| crystal | symmetry | case | method | remark | result | experimental value |
|---|---|---|---|---|---|---|
| rhombohedral copper rhodium oxide (CuRhO2) | R-3m | under an applied pressure of 6 GPa | MS2 | - | average volume per atom 10.3 Å^3/atom | CuRhO2 (R-3m) at ambient pressure: volume 11.71 Å³/atom (diffraction) |
| trigonal InBSb2 | P3m1 | - | LDA | - | density of states within about 0.2 eV of the Fermi energy 0.263 states/eV per atom; Fermi velocity averaged over the Fermi surface 4.801 10⁵ m/s | - |
| bismuth scandium sulfide (BiScS3) | - | 2D sheet | LDA | - | valence band maximum below the vacuum level 6.61 eV | - |
| trigonal magnesium zinc oxide (MgZnO2) | P3m1 | - | PBE | doubtful: it includes the strain energy of another functional's geometry | total energy with respect to the Cmmm (form 1) structure -22.21 meV/atom | - |